Relaxed structures from a DFT study of Bi on B's site in BAs (F-43m)

They can include metastable forms and reference structures, such as a clean host or a free molecule. Learned potentials proposed many of the starting structures, and made any amorphous part.

A periodic cell (As27B26Bi, charge +1, net moment 1 μB), relaxed in DD-RSH-CAM with forces of up to 0.42 eV/Å left:
54
Lattice="-7.1767 0 7.1767 0 7.1767 7.1767 -7.1767 7.1767 0" pbc="T T T"
B -2.42 2.425 0.047
B -4.731 4.729 0.043
B -2.402 0.027 2.417
B -4.78 2.392 2.406
B -0.035 2.41 2.418
B -7.145 4.753 2.423
B -2.394 4.786 2.407
B -4.755 7.155 2.424
As -3.586 3.588 3.595
As -5.976 5.98 3.592
As -8.371 8.369 3.595
B -4.715 0.012 4.727
B -7.163 2.438 4.747
B -0.017 4.716 4.73
B -2.435 7.172 4.745
B -9.55 4.789 4.786
B -4.778 4.783 4.795
B -7.172 7.174 4.79
B -9.57 9.569 4.796
B -4.788 9.552 4.787
As -5.98 3.596 5.987
As -8.366 5.981 5.976
As -3.588 5.983 5.986
As -10.757 8.37 5.986
As -5.978 8.366 5.977
As -8.37 10.753 5.987
B -7.175 4.79 7.182
B -9.56 7.174 7.178
B -4.784 7.176 7.181
B -11.925 9.608 7.183
B -7.172 9.559 7.178
B -9.601 11.921 7.182
As -8.369 3.601 8.373
As -10.754 5.983 8.369
As -5.974 5.978 8.366
As -8.369 8.369 8.365
As -3.594 8.368 8.374
As -10.761 10.763 8.355
As -5.979 10.751 8.368
As -12.965 8.576 8.576
As -8.563 12.958 8.574
B -7.172 7.173 9.562
B -9.563 9.565 9.565
B -11.957 11.959 9.565
As -10.771 8.36 10.747
As -13.164 10.736 10.735
As -8.357 10.772 10.747
As -10.733 13.166 10.734
As -8.364 5.985 10.754
As -5.982 8.364 10.754
As -12.784 12.781 12.795
As -8.628 8.635 12.92
As -10.745 10.747 13.151
Bi -14.278 14.278 14.218

A periodic cell (As27B26Bi), relaxed in DD-RSH-CAM with forces of up to 0.11 eV/Å left:
54
Lattice="-7.1767 0 7.1767 0 7.1767 7.1767 -7.1767 7.1767 0" pbc="T T T"
B -4.744 4.744 0.036
B -2.41 2.416 0.054
B -2.394 0.046 2.409
B -4.801 2.409 2.403
B -0.056 2.401 2.411
B -7.173 4.761 2.425
B -2.411 4.805 2.405
B -4.761 7.182 2.427
As -3.6 3.602 3.594
As -5.988 5.992 3.587
As -8.386 8.384 3.594
B -4.707 0.034 4.728
B -0.037 4.71 4.731
B -7.181 2.429 4.77
B -2.407 2.409 4.802
B -9.543 4.791 4.79
B -4.793 4.796 4.8
B -7.184 7.185 4.792
B -2.427 7.187 4.768
B -4.791 9.546 4.793
As -5.989 3.601 5.994
As -8.372 5.99 5.982
As -3.595 5.99 5.993
As -10.771 8.389 5.989
As -5.987 8.373 5.982
As -8.387 10.77 5.99
B -4.762 2.441 7.202
B -7.184 4.797 7.192
B -9.571 7.188 7.181
B -4.792 7.185 7.191
B -7.185 9.572 7.182
B -9.612 11.935 7.201
As -8.385 3.606 8.384
As -10.778 5.996 8.364
As -5.98 5.983 8.378
As -8.377 8.379 8.374
As -3.6 8.383 8.383
As -10.771 10.773 8.369
As -5.991 10.777 8.363
As -13.01 8.565 8.554
As -8.557 13.004 8.551
B -4.786 4.787 9.573
B -7.178 7.181 9.576
B -9.571 9.574 9.581
As -13.181 10.716 10.724
As -10.714 13.179 10.723
As -8.375 5.986 10.766
As -10.771 8.362 10.766
As -5.982 8.375 10.766
As -8.356 10.772 10.764
As -12.585 12.586 12.568
As -8.562 8.566 13.008
As -10.723 10.725 13.161
Bi -14.099 14.097 14.123
